Computed values

cubic perovskite MoSrO3 / DFT (PBEsol) / bandwidth W of the frontier d states: 3.73 eV / magnitude of the largest tight-binding hopping matrix element of the frontier d bands: 0.402 eV / spread of the on-site energies of the frontier d orbitals: 0.00 eV / partially screened Coulomb interaction U of the frontier d bands (cRPA): 2.9 eV / intra-atomic exchange parameter J_cRPA for the frontier d states: 0.29 eV / U/W (cRPA, frontier d bands): 0.79
ZnSe, N replacing Se / r²SCAN, against HSE06's band edges / donor depth below Ec: 2.41 eV / acceptor ionisation energy (EA − EV): 0.10 eV / trap depth of the deepest defect level, relative to the nearest band edge: 0.10 eV
Zn2MgO3 [Imm2], thickness: 300, lifetime: 1 / a device simulation on DFT inputs / photoresponsivity at 222 nm: 156 mA/W / common logarithm of the sunlight-induced current per unit area in nA cm⁻²: -6 / external QE for 222 nm light: 87 % / cutoff wavelength λc (longest wavelength at 50% of peak response): 254 nm
ordered In0.75Ga0.25P [P-43m] / r2SCAN meta-GGA / formation energy: -0.40 eV atom⁻¹
SiF4 [I-43m] / CCSD(T) / E_latt from CCSD(T): 28.3 kJ mol⁻¹
ordered Ga0.5Al0.5N [P3m1] / r2SCAN meta-GGA / net magnetic moment μ: 0.00 μ_B/atom
ordered Mg0.75Zn0.25O [Pm-3m] / r2SCAN meta-GGA / net magnetic moment μ: 0.00 μ_B/atom
Ga4As3P [P-43m] / r2SCAN meta-GGA / net magnetic moment μ: 0.00 μ_B/atom
rock-salt EuS / r2SCAN meta-GGA / formation energy: -2.46 eV atom⁻¹; vs measured: formation enthalpy = -443.5 kJ/mol, or -2.298 eV/atom (rock-salt, 298 K)
cubic NbSrO3 / DFT (PBEsol) / energy cost of moving an electron between two ions divided by the hopping broadening of its orbitals: 0.62
rock-salt EuO, U: 6.5 / r²SCAN+U / V (r2SCAN+U): 17.04 Å3/atom / r2SCAN+U nearest-neighbour exchange constant (J > 0 ferromagnetic): 2.4 meV / effective exchange parameter Σj J0j from r2SCAN+U: 30.5 meV / r²SCAN+U Curie-Weiss temperature ΘCW: 152 K; vs measured: volume = 17.01 Å³/atom (diffraction), Curie-Weiss temperature = 76 K
GaAl3N4 [I-42m] / r2SCAN meta-GGA / conduction-band effective mass: 0.40 mₑ